DFT results

As2 Cd1 [I4₁22] by DFT-r2SCAN => mean atomic volume 25 Å³/atom
Ag1 Al2 N4 Pb4 Zr8 [Pm] by DFT-r2SCAN => calculated energy band gap 0.0 eV
W17InAs2 [P4/nmm] by DFT-r2SCAN => formation enthalpy 0.0 eV per atom
pilsenite (Bi₄Te₃) [R3̄m] by r²SCAN+D4 => mean atomic volume 35 Å³/atom [measured: volume = 34.22 Å³/atom (diffraction)]